Simulation summary

compound & space group & system & functional & remark & result & lab value \\
\hline
In5GaP4Sb2 & C222 & +1% uniaxial strain along [010] & SG4 & - & lowest zone-center optical phonon frequency (negative if imaginary) 39.48 cm^-1 & - \\
AlNi$_3$Ti$_2$ & P4/mmm & - & PET-OMat-S (machine-learned potential) & - & elastic modulus C$_{44}$ 60.50 GPa; ν$_{VRH}$ 0.409 & - \\
RuWN$_2$ & P3m1 & - & HISS+SOC & doubtful: it relaxed to a cell whose proportions differ from the given one's by over 8% & volume 11.5 Å³/atom & - \\
SnCuPdSc & F$\bar{4}$3m & - & MS-PBEl & - & volume 16.9 Å³/atom & - \\
TiBaS$_3$ & R$\bar{3}$c & - & DFT (PBEsol) & - & maximum zone-centre phonon frequency ω$_{max}$ of the modelled cell 423.6 cm^-1 & - \\
InGa2AlSb4 & Amm2 & - & MACE-MPA-0 (machine-learned potential) & - & Debye temperature derived from elastic moduli 223.9 K & - \\
GaV & Cmcm & -1.5% biaxial strain in the (001) plane & DFT (PBEsol) & - & volume 13.5 Å³/atom & - \\
AlCdCuS$_3$ & Cm & +2% biaxial strain in the (001) plane & DFT (PBEsol) & without LO-TO splitting & ω$_{max}$(Γ) 456 cm^-1 & - \\
Al$_4$CoRu$_2$ & R$\bar{3}$m & +2% uniaxial strain along [11-20], other dimensions held & PET-OMat-S (machine-learned potential) & without LO-TO splitting & ω$_{max}$(Γ) 333 cm^-1 & - \\
ThCr2Si2-type Rh$_2$BaAs$_2$ & - & - & optB86b-vdW & - & calculated VBM–CBM gap 0.00 eV & - \\
BaCaIn2N2 & Imma & on the lattice of BaSrIn2N2 & r2SCAN meta-GGA & - & density of states within about 0.4 eV of the Fermi energy 0.182 states/eV per atom & - \\
ZrLi$_2$K$_2$Se$_4$ & C222 & - & HSE06 hybrid DFT & - & calculated VBM–CBM gap 3.12 eV & - \\
Pt2Mo-type Ni$_2$V & - & -2.4% biaxial strain in the (001) plane, other dimensions held & HSE06 hybrid DFT & - & calculated VBM–CBM gap 0.00 eV & - \\
TeS2 & R-3m & -3% biaxial strain in the (0001) plane, other dimensions held & r²SCAN+D3(BJ) & - & lowest zone-center optical phonon frequency (negative if imaginary) 76.85 cm^-1 & - \\
WMoRuPt & Pmmm & - & r2SCAN meta-GGA & - & density of states within about 0.2 eV of the Fermi energy 0.535 states/eV per atom; average v$_F$ 6.037 10⁵ m/s; Voigt–Reuss–Hill shear modulus 171.8 GPa; VRH Young's modulus 436.3 GPa; ν$_{VRH}$ 0.270; isotropic aggregate V$_P$ 5.832 km/s & - \\
AgInGeSe4 & I-4 & - & r2SCAN meta-GGA & - & volume 26.7 Å³/atom & - \\
Zn$_4$BeMgSe$_2$Te$_4$ & Cm & - & AM05 & - & conduction-band effective mass 0.13 m_0 & - \\
La$_2$AsTe & R$\bar{3}$m & - & SevenNet-l3i5 (machine-learned potential) & - & Voigt–Reuss–Hill shear modulus 24.42 GPa; VRH Young's modulus 63.90 GPa; elastic modulus C$_{11}$ 88.30 GPa; elastic modulus C$_{12}$ 33.70 GPa; elastic modulus C$_{13}$ 45.45 GPa; elastic modulus C$_{33}$ 73.94 GPa & - \\
InIrFeHf & F$\bar{4}$3m & - & PBEsol+DMFT & - & largest long-lived d-shell local moment in the paramagnetic state 0.453 μB; max. instantaneous d moment 1.776 μB; quasiparticle mass renormalisation 1.695 & - \\
LiInGe2O6 & R3 & - & DFT (PBEsol) & - & Debye temperature derived from elastic moduli 609.6 K & - \\
SbGaSO$_6$ & P312 & - & DFT-LDA & doubtful: it includes the strain energy of another functional's geometry & formation enthalpy -1.57 eV per atom & - \\
AlGaNP & P3m1 & - & SevenNet-l3i5 (machine-learned potential) & - & volume 15.5 Å³/atom & - \\
B1 ScSe & - & - & MACE-MPA-0 (machine-learned potential) & - & volume 20.3 Å³/atom & volume = 20.09 Å³/atom (diffraction) \\
Y$_4$SbS$_3$ & Cmmm & - & r2SCAN meta-GGA & - & volumetric mass density 5.110 g/cm³; ⟨d$_{NN}$⟩ 2.794 Å; lattice parameter a 8.113 Å; lattice constant b 11.42 Å; c-axis lattice parameter 4.023 Å; average distance from the Sb site to its 6 nearest neighbors 2.985 Å & - \\